DFT results

| Compound | Space group | Case | Functional | Remark | Theoretical electronic band gap [eV] | experiment |
|---|---|---|---|---|---|---|
| intermetallic ZrTiPdIn | P4mm, tetragonal | - | HSE06 | - | 0.00 | - |
| TiCo2Si | Fm-3m | - | HSE06 | - | 0.00 | - |
| CuCdAlS3 (copper cadmium aluminum sulfide) | Cm, monoclinic | (010) face, 7.6 Å film | HSE06 | - | 2.73 | - |
| Nb2Te3 (niobium telluride) | P21/m, monoclinic | (010) face, 8.9 Å film | HISS | - | 0.00 | - |
| CdI2-type titanium(IV) telluride | - | two-dimensional crystal, 2 layers | PBEsol | - | 0.00 | bulk TiTe2 (P-3m1): band gap 0 eV (metallic, no gap) |
| Be2SiGePSbAs2 | P1, triclinic | - | SOGGA11 | doubtful: the gap is so narrow that the bands may be crossed or inverted | 0.02 | - |
| intermetallic In2Al(010) slab | Fddd, orthorhombic | 7.2 Å film | vdW-DF | - | 0.00 | - |
| MoW3O6 (molybdenum tungsten oxide) | R3, rhombohedral | - | PBEsol+DMFT | - | 0.00 | - |
| CuNbO3 (copper niobium oxide) | P-1, triclinic | - | HSE06 | - | 2.32 | CuNbO3 (monoclinic, C2/m): band gap 2.0 eV |
| intermetallic Co3Pt4Ni2 | - | (100)-oriented film, about 8 Å thick (on the ordered crystal's own axes) | HSE06 | - | 0.00 | - |
| Rh2CuNiAl2 | Fmm2 | - | r2SCAN | - | 0.00 | - |
| Ga3Al2P4Sb | Imm2, orthorhombic | - | PBEsol | - | 0.68 | - |